crystal; functional; calculated minimum direct band gap [eV]; experiment
β-triberyllium dinitride; DD-RSH-CAM; 7.182; Be3N2 (Ia-3): band gap = 3.8 eV (film, ellipsometry)